Computed values

optB88-vdW run on AgGaSTe (I212121) finished: average electron effective mass = 0.07 mₑ
DFT-r2SCAN run on WGa (Cmcm) finished: near-Fermi-level density of states (DOS, window half-width ≈ 0.2 eV) = 0.623 states/eV per atom, average vF = 4.499 10⁵ m/s
DFT-r2SCAN run on Cd2Ge (Fm-3m) finished: enthalpy of formation = 0.09 eV per atom
MACE-MPA-0 (machine-learned potential) run on K3Ta2AsO9 (P-3m1) finished: lowest zone-center optical phonon frequency (negative if imaginary) = 140.8 cm⁻¹
DFT-PBEsol run on Pb5Se4Te (R-3m), at 8 GPa (remark: without LO-TO splitting) finished: highest phonon wavenumber at q = 0 (without LO–TO splitting) = 170 cm⁻¹
r2SCAN+SOC run on Pt5Cd (P4/mmm) finished: near-Fermi-level density of states (DOS, window half-width ≈ 0.2 eV) = 1.111 states/eV per atom
DFT-PBEsol run on Sr3SSe2 (P-3m1) finished: lowest zone-center optical phonon frequency (negative if imaginary) = 80.17 cm⁻¹, ⟨ε∞⟩ = 5.223, κl,avg (300 K) = 7.269 W/(m·K), κL (⊥ c, 300 K) = 7.278 W/(m·K), lattice thermal conductivity parallel to c (300 K) = 7.251 W/(m·K), average κL at 300 K (isotopically pure) = 7.449 W/(m·K)
DFT-PBEsol run on RuSi2 (I4/mcm), on the lattice of CoSi2 finished: lowest zone-center optical phonon frequency (negative if imaginary) = -115.4 cm⁻¹
EAM (force field) run on Ta8Pd (I4/mmm) (remark: without LO-TO splitting) finished: highest phonon wavenumber at q = 0 (without LO–TO splitting) = 155 cm⁻¹
PET-MAD-S 1.6 (machine-learned potential) run on BaTiF6 (Fm-3m) finished: elastic stiffness constant C11 = 106.1 GPa, elastic stiffness constant C12 = 19.80 GPa, elastic stiffness constant C44 = -0.24 GPa
DFT-PBEsol run on YTiRu2 (P4/mmm) finished: K0 = 167 GPa
MACE-MPA-0 (machine-learned potential) run on lead(II) telluride (PbTe) (P63/mmc) finished: mean atomic volume = 35.8 Å3/atom; vs measured: PbTe (Fm-3m): volume = 33.73 Å³/atom (diffraction)